Formula & Symmetry & System & Theory & Remark & Result & observed \\
\hline
MnP-type palladium monosilicide & - & - & rev-vdW-DF2 & - & density of states within about 0.2 eV of the Fermi level 0.277 states/eV per atom & - \\
(100)-oriented WTi surface & Cmmm & 9.4 Å film & r2SCAN & - & density of states within about 0.2 eV of the Fermi level 1.330 states/eV per atom & - \\
MoSi3C4 & P3m1 & (11-20) surface, 4.7 Å film & PBE & - & density of states within about 0.2 eV of the Fermi level 0.290 states/eV per atom & - \\
(100)-oriented PdCoGe surface & P4/nmm & 3.6 Å film & optB88-vdW & - & density of states within about 0.2 eV of the Fermi level 1.034 states/eV per atom; spin polarisation near the Fermi level -62.20 %; largest spin moment on one atom 1.354 μB & - \\
Si2CGe & P3m1 & (11-20) surface, 5.1 Å film & PBEsol & - & density of states within about 0.2 eV of the Fermi level 0.435 states/eV per atom & - \\
(110)-oriented PdPt surface & I4₁/amd & 9.8 Å film & rev-vdW-DF2 & - & density of states within about 0.2 eV of the Fermi level 2.097 states/eV per atom & - \\
mackinawite (FeS) & P4/nmm & sheet, 3 layers & r2SCAN+rVV10 & doubtful & density of states within about 0.2 eV of the Fermi level 0.485 states/eV per atom & - \\
ZnPt & P213 & - & PBE & - & density of states within about 0.2 eV of the Fermi level 0.397 states/eV per atom & - \\
PtNi & P-6m2 & - & vdW-DF-cx & - & density of states within about 0.2 eV of the Fermi level 1.732 states/eV per atom; spin polarisation near the Fermi level -74.53 %; largest spin moment on one atom 0.786 μB & Ni0.5Pt0.5 (alloy, Fm-3m): ordered moment 0.28 μB (for Ni, magnetic diffuse neutron scattering) \\
Co₂ThSi₂ & I4/mmm & - & rVV10 & - & density of states within about 0.2 eV of the Fermi level 0.711 states/eV per atom; spin polarisation near the Fermi level 34.80 %; largest spin moment on one atom 0.477 μB & - \\
CuAl₂ & Pmmm & - & PBEsol & - & density of states within about 0.2 eV of the Fermi level 0.302 states/eV per atom & - \\
Fe (iron) & Im-3m & (110) surface plane, 13.6 Å film & LDA & doubtful & density of states within about 0.2 eV of the Fermi level 1.167 states/eV per atom & - \\
(110)-oriented SnHgTi₂ surface & Pmmm & 9.7 Å film & PBEsol & - & density of states within about 0.2 eV of the Fermi level 1.099 states/eV per atom & - \\
(100)-oriented NiCoSi₄ surface & Pmmn & 3.8 Å film & r2SCAN & - & density of states within about 0.2 eV of the Fermi level 0.393 states/eV per atom & - \\
TiMoN2 & P-3m1 & (10-10) surface, 5.0 Å film & PBE & - & density of states within about 0.2 eV of the Fermi level 0.523 states/eV per atom & - \\
GeSb2Te4 & R-3m & - & PBEsol & doubtful & density of states within about 0.2 eV of the Fermi level 0.328 states/eV per atom & - \\
(010)-oriented C54 titanium disilicide surface & Fddd & 12.3 Å film & LDA & - & density of states within about 0.2 eV of the Fermi level 0.509 states/eV per atom & - \\
(010)-oriented Pd₂RhIr surface & C2/m & 4.1 Å film & LDA & - & density of states within about 0.2 eV of the Fermi level 1.772 states/eV per atom & - \\
(10-10)-oriented Sn₄Cu₃Au surface & P-3m1 & 3.6 Å film & PBEsol & doubtful & density of states within about 0.2 eV of the Fermi level 0.445 states/eV per atom & - \\
(110)-oriented Heusler AlRu₂Ti surface & - & 17.0 Å film & r2SCAN+SOC & - & density of states within about 0.2 eV of the Fermi level 0.713 states/eV per atom & - \\
In (indium) & P6₃/mmc & (0001) surface plane, 8.1 Å film & PBEsol+SOC & - & density of states within about 0.2 eV of the Fermi level 0.506 states/eV per atom & - \\
MnBi & P63/mmc & - & WC & - & density of states within about 0.2 eV of the Fermi level 0.469 states/eV per atom; spin polarisation near the Fermi level -0.61 %; largest spin moment on one atom 3.544 μB & ordered moment 4.18 μB (for Mn, 10 K, neutron powder diffraction) \\
(111)-oriented fcc aluminum surface & - & 16.3 Å film & PBEsol & - & density of states within about 0.2 eV of the Fermi level 0.434 states/eV per atom & - \\
Al2Ru & Fm-3m & (110) surface, 8.2 Å film & LDA & - & density of states within about 0.2 eV of the Fermi level 0.578 states/eV per atom & - \\
(11-20)-oriented Na₆SiTe surface & P-6m2 & 13.3 Å film & PBE & - & density of states within about 0.2 eV of the Fermi level 0.336 states/eV per atom & - \\
Ru₂WZr₃Si₃ & Amm2 & - & PBE & - & density of states within about 0.2 eV of the Fermi level 0.392 states/eV per atom & - \\
(311)-oriented fcc gold surface & - & 11.1 Å film & PBEsol & - & density of states within about 0.2 eV of the Fermi level 0.322 states/eV per atom & - \\
(001)-oriented SnHf surface & P2₁3 & 5.6 Å film & PBEsol & - & density of states within about 0.2 eV of the Fermi level 0.524 states/eV per atom & - \\
CoPd & Pmmn & (100) surface, 5.3 Å film & r2SCAN & - & density of states within about 0.2 eV of the Fermi level 0.760 states/eV per atom; spin polarisation near the Fermi level -59.51 %; largest spin moment on one atom 2.239 μB & - \\
(100)-oriented Al₃Co₂ surface & C2/m & 7.4 Å film & PBEsol & doubtful: the cells may differ in a second way, such as a distortion that only some of them made, so their differences needn't come from the stated change & density of states within about 0.2 eV of the Fermi level 0.592 states/eV per atom & - \\
(110)-oriented FeCrNb₂ surface & P4/mmm & 8.6 Å film & PBEsol & - & density of states within about 0.2 eV of the Fermi level 0.912 states/eV per atom; spin polarisation near the Fermi level -20.16 %; largest spin moment on one atom 1.227 μB & - \\
VSb₂ (vanadium diantimonide) & I4/mcm & (101) surface plane, 6.3 Å film & LDA & - & density of states within about 0.2 eV of the Fermi level 0.774 states/eV per atom; spin polarisation near the Fermi level 17.46 %; largest spin moment on one atom 1.534 μB & - \\